Computed values

- tetragonal ordered Mg₀.₅Cd₀.₅Se (P4̄m2): B3PW91 calculated band gap 2.63 eV
- orthorhombic TaNb₂Mo₃ (Amm2): MS1 calculated band gap 0.00 eV
- tetragonal La₂Rh₄NiPtB₂ (I4/mmm): HISS calculated band gap 0.00 eV
- tetragonal Hg₅Zn₂Te₇ (I4̄m2): HSE06 calculated band gap 0.44 eV
- trigonal YbIn₂Sb₂ (P3̄m1): PBEsol+SOC (remark: 4f levels left out) calculated band gap 0.00 eV
- monoclinic CsCdClBr₂ (P2₁/m): LDA calculated band gap 2.83 eV
- Cs3Ag2AuCl6 (C2/m): BEEF-vdW calculated band gap 3.30 eV
- CaPbF6 (R-3): DD-r²SCANH calculated band gap 9.29 eV
- tetragonal ordered In₀.₅Al₀.₅P (I4̄2d), biaxially strained by +3% in the (001) plane: PBEsol calculated band gap 1.24 eV; vs measured: In0.5Al0.5P (alloy, F-43m): smallest direct gap = 2.69 eV (film, 5 K)
- tetragonal LaPdGa₅ (P4/mmm): r2SCAN calculated band gap 0.00 eV
- trigonal GaAl₂BP₄ (P3m1), biaxially strained by +1% in the (0001) plane: DD-r²SCANH calculated band gap 1.50 eV
- tetragonal ordered Ge₀.₇₅Si₀.₂₅ (P4̄m2): M06-SX calculated band gap 0.96 eV
- monoclinic GaAlIn₂N₄ (Pc): PBEsol calculated band gap 1.13 eV
- tetragonal MgCu₂HfTe₄ (I4̄2m): HSE06 calculated band gap 1.87 eV
- trigonal Cd₄Hg₂STe₅ (P3m1), biaxially strained by +1% in the (0001) plane: HSE06 calculated band gap 0.44 eV
- tetragonal Be₂SnSiP₄ (I4̄): PBE0 calculated band gap 2.28 eV
- cubic LiTl₂AlF₆ (Fm3̄m): DD-RSH-CAM+SOC calculated band gap 6.94 eV
- rhombohedral Pb₂Hg₂Zn₃Te₇ (R3m), at the lattice parameters of Cd₂Hg₂Zn₃Te₇: HSE06 calculated band gap 0.93 eV
- tetragonal Al₂TeSe₄ (I4/m), -3% strain along the [110] axis, no transverse cell relaxation: mBJ calculated band gap 1.85 eV
- triclinic ordered Al₀.₇₅Ga₀.₂₅O (P1): evGW@r²SCAN calculated band gap 4.85 eV
- monoclinic Ga₂SeSTe (Cc): r²SCAN+D3(BJ) calculated band gap 2.26 eV
- rhombohedral CdCN₂ (R3̄m): HSE06 calculated band gap 3.65 eV
- orthorhombic ZrSn₂SiO₈ (Cmm2): MS0 calculated band gap 2.68 eV
- rhombohedral InS (R3m), biaxially strained by -2.4% in the (0001) plane: rev-vdW-DF2 calculated band gap 1.00 eV; vs measured: unstrained InS (β, orthorhombic, Pnnm): band gap = 2.07 eV (indirect)